Zr3TiO8 (P-43m) by DFT-r2SCAN => computed band gap 3.89 eV
CaF2-type NiSi2, (110)-plane biaxial strain: -1.6% by DFT-PBE => computed band gap 0.00 eV
HfTa3O8 (Pmmm), uniaxially strained by -3% along [010] by DFT-PBEsol => computed band gap 0.00 eV
AgCuMn2As2 (P-4m2), with the lattice vectors of AgCuMn2P2 by DFT-PBEsol => computed band gap 0.00 eV
ZnSn3O4 (I4mm) by PBE+D3(BJ) => computed band gap 1.26 eV
Cd2In3GaO8 (R-3m), (0001)-plane biaxial strain: +1.6% by HSE06@PBE => computed band gap 2.21 eV
Pb2ScNbO6 (P4/mmm) by DFT-PBEsol => computed band gap 1.38 eV; vs measured: Pb2ScNbO6 (alloy, Pm-3m): band gap = 3.2 eV (optical absorption edge)
DyY (P-6m2) by revPBE => computed band gap 0.00 eV
high cristobalite (SiO2), (111)-plane biaxial strain: +1% by GW (G0W0 from PBE) => computed band gap 8.43 eV; vs measured: unstrained SiO2 (phase not stated): band gap = 9.0 eV (300 K)
CsInS3 (P21/c) by DFT-PBE => computed band gap 2.05 eV
Zr3TiO6Se2 (Pm) by RPBE => computed band gap 1.08 eV
Pb8Se7Te (C2/m) by HSEsol => computed band gap 0.71 eV
BeZnS2 (P3m1) by HSE06@PBE => computed band gap 4.24 eV
YAlO3 (R-3) by GW (G0W0 from PBE) => computed band gap 6.74 eV
PbSe (Pm-3m) by DFT-HSE06 => computed band gap 0.00 eV; vs measured: PbSe (Fm-3m): band gap = 0.27 eV (powder, diffuse reflectance)
cubic K3Sb by GW (G0W0 from PBE) => computed band gap 1.59 eV; vs measured: band gap = 1.4 eV (cubic, p-type)